formula, symmetry, system, theory, remark, result, lab value
TiSn3S8, R-3m, -, GGA-PBEsol, -, heat of formation -0.62 eV atom⁻¹, -
NiSi, Pmmn, +3.38% shear strain between [001] and [010], vdW-DF3-opt2, -, electronic DOS in a window of about ±0.2 eV centered on the Fermi energy 0.279 states/eV per atom; Fermi velocity averaged over the Fermi surface 5.857 10⁵ m/s, -
Zr4PdPt, P4/mmm, -, GGA-PBEsol, -, theoretical E_gap 0.00 eV, -
ZrVGe, I4/mmm, -, RPA@r²SCAN, -, heat of formation -0.75 eV atom⁻¹, -
Zr6NiGa2, P-62m, -, GGA-PBEsol, -, cell volume per atom 19.3 Å³ per atom, -
CaInSCl, R3m, -, r²SCAN+rVV10, -, cell volume per atom 27.7 Å³ per atom, -
Ba2LuPO6, Fm-3m, -, HSE, -, theoretical E_gap 6.35 eV, -
Pb3Sn3S2Se4, P-3m1, -, SG4, -, cell volume per atom 26.1 Å³ per atom, -
InGa3P4, P3m1, -, HSE, -, heat of formation -0.44 eV atom⁻¹, -
Ni3Pb, I4/mmm, -, HISS+SOC, -, cell volume per atom 13.0 Å³ per atom, -
Ga2AlB2P5, Cm, -, GGA-PBEsol, without LO-TO splitting, highest-frequency Γ mode without LO–TO splitting 685 cm^-1, -
ZnB2O4, C2/c, -, GGA-PBEsol, -, harmonic average of the effective mass of holes over crystal directions 1.699 mₑ; G_H 62.84 GPa; Young's modulus (Voigt–Reuss–Hill average) 160.8 GPa; polycrystalline transverse sound velocity 3.752 km/s; Debye temperature from elastic constants 621.6 K, -
MnRuP4, P2/m, -, DFT-LDA, -, electronic DOS in a window of about ±0.2 eV centered on the Fermi energy 0.451 states/eV per atom; spin polarization around the Fermi energy -62.44 %; max. atomic spin moment m_s 0.884 μ_B, -
Mg3Zn2Se2Te3, R3m, biaxially strained by +3% in the (10-10) plane, r²SCAN, -, strain energy E_s 12.33 meV atom⁻¹; ⟨σ_∥⟩ (tension positive) 2.236 GPa, -
Pt2CuZn, P4/mmm, -, GGA-PBEsol, -, bulk elastic modulus 214 GPa, -
BSiGeP, Cc, -, MACE-MPA-0 (machine-learned potential), -, "G_H 51.51 GPa; Young's modulus (Voigt–Reuss–Hill average) 134.2 GPa; highest zone-center phonon frequency of the computed cell 494.5 cm^-1; ΔE_mix vs. I-42d BSi2P and I-42d BGe2P -5.163 meV atom⁻¹; ν_VRH 0.302; hardness (Vickers, empirical estimate) 7.778 GPa", -
Ca4P2IBr, P2/m, -, PET-MAD-S 1.6 (machine-learned potential), -, G_H 21.08 GPa; Young's modulus (Voigt–Reuss–Hill average) 52.85 GPa; ν_VRH 0.254; longitudinal sound speed in the polycrystalline material 4.526 km/s; polycrystalline transverse sound velocity 2.600 km/s; Debye temperature from elastic constants 281.2 K, -
Ta3MoAu2, Amm2, -, GGA-PBEsol, -, bulk elastic modulus 219 GPa, -
MgZrZn, P4/nmm, biaxially strained by +3.6% in the (001) plane, BEEF-vdW, -, cell volume per atom 20.1 Å³ per atom, -
SnVS4, P2/m, -, BEEF-vdW, doubtful: it relaxed to a cell whose proportions differ from the given one's by over 8%, cell volume per atom 22.7 Å³ per atom, -
Hf2C, P-3m1, -, PET-MAD-S 1.6 (machine-learned potential), -, heat of formation -0.77 eV atom⁻¹, -
Zr4RhCu, Cmmm, -, rev-vdW-DF2, -, theoretical E_gap 0.00 eV, -
Mg2TaN3, Cmc2_1, -, optB88-vdW, doubtful: it includes the strain energy of another functional's geometry, heat of formation -1.32 eV atom⁻¹, -
ScB3N4, Pm, -, GGA-PBEsol, -, highest zone-center phonon frequency of the computed cell 1202 cm^-1, -
ilmenite-type NaMnCl3, -, biaxially strained by +3% in the (11-20) plane, revM11, -, max. atomic spin moment m_s 4.633 μ_B, -
CeCo2P2, I4/mmm, -, r²SCAN, doubtful, heat of formation -1.03 eV atom⁻¹, -
NaCdIrH6, F-43m, -, PET-MAD-S 1.6 (machine-learned potential), without LO-TO splitting, highest-frequency Γ mode without LO–TO splitting 2080 cm^-1, -
As2S2Te, R3m, -, rev-vdW-DF2, -, heat of formation -0.14 eV atom⁻¹, -
MgHgS2, R-3m, -, r²SCAN, -, harmonic average of the effective mass of holes over crystal directions 1.051 mₑ, -
Hf4C3O, Cmmm, -, r²SCAN+rVV10, -, electronic DOS in a window of about ±0.2 eV centered on the Fermi energy 0.205 states/eV per atom, -
MgIn2S4, P-42m, -, TM, -, cell volume per atom 24.5 Å³ per atom, MgIn2S4 (Fd-3m): volume 21.80 Å³/atom (diffraction)
TlCu2InCl6, R-3, -, HSE, -, heat of formation -0.98 eV atom⁻¹, -